First-principles data

ensemble Monte Carlo (on r2SCAN's valleys corrected by HSE06) gives KYCd2Te4 (P-3m1) (bands: hse06, direction: fastest, kelvin: 300, field: 100, length: 50) an electron peak velocity v_peak of 0.60 10⁷ cm/s, a field E at which electron v_d reaches 90% of v_max of 88 kV/cm, a drift velocity of electrons in an electric field of 100 kV/cm of 0.58 10⁷ cm/s, a mean electron energy ⟨E⟩ (F = 100 kV/cm) of 0.148 eV, a transient electron drift velocity averaged over the initial 50 nm at 100 kV/cm of 0.59 10⁷ cm/s and an electron mobility parallel to the electric field (Monte Carlo) of 72 cm²/(V s). r2SCAN+rVV10 gives AgTaO3 (R-3c) a ρ of 9.32 g/cm^3, a formation energy with respect to competing phases of -7 meV/atom and a cohesive energy E_c of 6.28 eV atom⁻¹. In the lab, AgTaO3 (perovskite type) shows a density of 9.244 g/cm³ (X-ray cell volume). r²SCAN gives CdMn3SeS3 (P3m1) (temperature: 300) (remark: without scattering by spins) a phonon thermal conductivity κ_ph in the direction where it is highest, from the Boltzmann equation with r2SCAN at 300 K of 6.19 W m⁻¹ K⁻¹, an isotopically pure average lattice thermal conductivity at 300 K (r2SCAN, BTE) of 5.02 W m⁻¹ K⁻¹, a lattice contribution to the thermal conductivity along a at 300 K (Boltzmann transport, r2SCAN functional) of 6.19 W m⁻¹ K⁻¹, a phonon thermal conductivity along b at 300 K from r²SCAN Boltzmann transport calculations of 6.19 W m⁻¹ K⁻¹ and a c-axis lattice thermal conductivity at 300 K from the Boltzmann transport equation with r2SCAN of 2.54 W m⁻¹ K⁻¹. Meep, on r2SCAN with the gap of HSE06 predicts that K2GaAlSe4 (C2/c) has an extinction ratio of the wire grid at 193 nm of 36.1 dB and a wire-grid polarizer transmittance at 193 nm of 23 %. HSE06+D3 predicts that NaHg2GaTe4 (I-42m) has a calculated energy band gap of 1.0 eV. r²SCAN predicts that hcp Re has an average volume per atom of 15 Å^3/atom. Experimentally, it has a volume of 14.71 Å³/atom (diffraction). r2SCAN+U gives CaCoRh2O5 (Cmcm) an E_f of -1.6 eV atom⁻¹. r²SCAN predicts that Hf4Al4C5 (P-6m2) has a bulk modulus B of 181 GPa. r²SCAN predicts that a (103)-oriented Ta3Tc surface (P4/mmm) has an E_surf of 3.1 J/m². r²SCAN predicts that Nb5Se4 (I4/m) has a magnetic moment per atom of 0.0 μB per atom. HSE predicts that BaHfP2 (R-3m) has an E_f of -1.3 eV atom⁻¹. HSE gives CsScTe2 (R-3m) a calculated energy band gap of 1.6 eV. r²SCAN predicts that Rb2Sn2O3 (R-3m) has a shear modulus of 23 GPa and a Young's modulus E of 54 GPa. HSE gives Li8TaNb7O24 (R3) an average volume per atom of 11 Å^3/atom. r2SCAN's bands fitted to HSE06's (with spin-orbit coupling) gives Ca2La3GeAs2N (Cmcm) (temperature: 300, bands: hse06, doping: 20) an E_g used (HSE06+SOC, < 0 for band overlap) of -0.09 eV. HSE06, on the structure from r2SCAN+U predicts that CaCo3Ti4O12 (Im-3) has an optical permittivity ε_opt of 5.68. r²SCAN predicts that the (100) surface of Mg2SeS (Pna21) has an E_surf of 0.6 J/m². DD-RSH-CAM with spin-orbit coupling predicts that KSnSb (P63mc) has a calculated energy band gap of 0.7 eV. When KSnSb (P63mc) is measured, the band gap is 0.54 eV (powder, diffuse reflectance). r²SCAN gives SrBe4ZrO7 (P63mc) an E_f of -3.2 eV atom⁻¹. GGA-PBEsol predicts that Li3Y2Zr5N9 (R3m) has a magnetic moment per atom of 0.0 μB per atom. r2SCAN+rVV10 gives LiGaTe2 (P-3m1) an average volume per atom of 29 Å^3/atom. r2SCAN+rVV10 gives ZnSe (P42/mnm) an E_f of -0.8 eV atom⁻¹. Experimentally, ZnSe (F-43m) has a formation enthalpy of -163 kJ/mol, or -0.846 eV/atom. r2SCAN+rVV10 gives Tl2SnSb3O12 (P312) an E_f of -1.4 eV atom⁻¹. r²SCAN gives AgZn2AlSe4 (I-4) (carriers: holes, per-atom: 0.1) a superconducting T_c at 0.1 holes/atom (r2SCAN) of 0.5 K, a r2SCAN superconducting transition temperature from anisotropic theory with 0.1 holes per atom of 0.5 K, a r2SCAN λ_ep at a hole doping of 0.1 h⁺/atom of 0.44 and a r2SCAN logarithmically averaged phonon energy ħω_log at a doping of 0.1 holes per atom of 7.7 meV. r²SCAN predicts that Mn3Al4Ge2 (C2) has a magnetic moment per atom of 0.0 μB per atom. r2SCAN+rVV10 predicts that Mo3As2Te2 (R3m) has an average volume per atom of 20 Å^3/atom. r2SCAN+rVV10 gives Ca2Bi2Te5 (P-3m1) a magnetic moment per atom of 0.0 μB per atom. r²SCAN gives Ag2InGaTe4 (I-4) a magnetic moment per atom of 0.0 μB per atom. vdW-DF-cx predicts that 3R-MoSeS (R3m) has a calculated smallest valence-to-conduction band separation at the same k-point of 1.66 eV. r²SCAN predicts that a (001)-oriented Ag2ZnTiSe4 surface (I-42m) has an E_surf of 0.3 J/m². r2SCAN+U gives YCu2O4 (C2/c) an E_f of -1.9 eV atom⁻¹. r²SCAN predicts that BiInO3 (R3c) has an optical permittivity ε_opt of 5.33, a lowest zone-centre optical mode frequency of 79 cm-1, a highest phonon frequency at Γ with the non-analytical term correction of 619 cm-1 and a mean polar phonon frequency of 127 cm-1.